First-principles data

Sr2FeH6 (Fm-3m) by r2SCANh => volume 11.2 Å^3/atom
NbNiAs (Pnma) by r2SCAN => volume 14.1 Å^3/atom
Ca2 Mn3 O12 Sn2 Zn1 (No. 86) by r2SCAN+U => volume 10.9 Å^3/atom
Ba3Ag4As4 (Immm) by r2SCAN => volume 24.9 Å^3/atom
lanthanum manganese copper arsenide (La₂Mn₃Cu₉As₇) (No. 174) by r2SCAN => volume 16.3 Å^3/atom [experiment: volume 16.37 Å³/atom (173 K, diffraction)]
lead tin oxide (PbSnO₄) (No. 65) by r2SCAN0 => volume 12.6 Å^3/atom
intermetallic VNiAl (No. 63) by r2SCAN => volume 12.4 Å^3/atom
HfFeGe (P-62m) by r2SCAN => volume 15.5 Å^3/atom
C4HN5 (P21/c) by r2SCAN+D4 => volume 12.3 Å^3/atom [experiment: volume 12.72 Å³/atom (200 K, diffraction)]
half-Heusler TiPtGe (No. 216) by r2SCAN => volume 17.5 Å^3/atom
chalcopyrite lithium indium diselenide (No. 122) by r2SCAN => volume 26.3 Å^3/atom
calcium lead tin telluride (Ca₂PbSnTe₄) (No. 123) by r2SCAN => volume 33.2 Å^3/atom
titanium tin oxide (Ti₃Sn₇O₂₀) (No. 65) by r2SCAN => volume 11.6 Å^3/atom
MgCd3Te4 (Amm2) by HSE06 => volume 35.1 Å^3/atom
Cu3Ni4ScO12 (Im-3) by r2SCAN => volume 9.0 Å^3/atom
BaNi4O8 (R-3m) by HSE06 => volume 13.5 Å^3/atom